| compound | symmetry | system | method | remark | average volume per atom [Å³ per atom] | experiment |
|---|---|---|---|---|---|---|
| Zn3Ge3P4F4 | Imm2, #44 | pressurized to 6 GPa | PBEsol+D3(BJ) | - | 15 | - |
| ZrTiN2 | R-3m | - | SevenNet-0 (machine-learned potential) | - | 11 | - |
| sigma-Ta2Al | P42/mnm | -1% uniaxial strain along [110] | MACE-MPA-0 (machine-learned potential) | - | 17 | - |
| δ-AuSn | - | - | GGA-PBEsol | - | 23 | volume 22.35 Å³/atom (diffraction) |
| TaSi4C5 | Imm2, #44 | - | GFN1-xTB (tight binding) | - | 12 | - |
| YTlGe | Cmcm, #63 | - | MACE-MPA-0 (machine-learned potential) | - | 25 | - |
| ordered HgS0.25Se0.5Te0.25 | P3m1, #156 | - | GGA-PBEsol | - | 29 | - |
| CdZn3O4 | Cm | +2.4% biaxial strain in the (001) plane | PBEsol+D3 | - | 13 | - |
| ScCdInO4 | R3m | -2% biaxial strain in the (11-20) plane | GGA-PBE | - | 14 | - |
| Sr2HfNbO6 | P4/mmm, #123 | [110] axis strained uniaxially by +0.75% | GGA-PBE | - | 14 | - |
| Hg2AsCl | R3m, #160 | - | PBE+D3(BJ) | - | 30 | - |
| BaSnPCl | R3m, #160 | - | PET-OMat-S (machine-learned potential) | - | 34 | - |
| rock salt hafnium mononitride | Fm-3m, #225 | - | GGA-PBEsol | - | 11 | volume 11.53 Å³/atom (diffraction) |
| PbAl2SnO6 | I-42m, #121 | - | r²SCAN | - | 11 | - |
| SnSi11 | C222, #21 | pressurized to 6 GPa | GFN1-xTB (tight binding) | - | 16 | - |
| Fe2OF3 | Cmcm, #63 | under biaxial strain of +1% in the (001) plane | GGA-PBE | not the ground state | 12 | - |
| Ni6SbTe2 | I4mm, #107 | - | PET-OMAD-S (machine-learned potential) | - | 15 | - |
| ordered Ge0.5Si0.5O2 | Cmmm, #65 | - | AM05 | - | 9 | - |
| WTeO6 | P4/mmm | - | GGA-PBEsol | - | 14 | - |
| Bi2TiWO8 | C2 | - | PET-MAD-S 1.6 (machine-learned potential) | - | 13 | - |
| Ag6InSn | P4/mmm, #123 | under biaxial strain of +2% in the (001) plane | PET-OMat-S (machine-learned potential) | - | 19 | - |
| ordered In0.75Ga0.25N | Pm, #6 | - | GGA-PBE | - | 15 | - |
| ScAlS2Se | P2/m, #10 | - | PET-OMat-S (machine-learned potential) | - | 22 | - |
| MgZnO2 | P3m1 | - | rigid-ion Morse (force field) | - | 12 | - |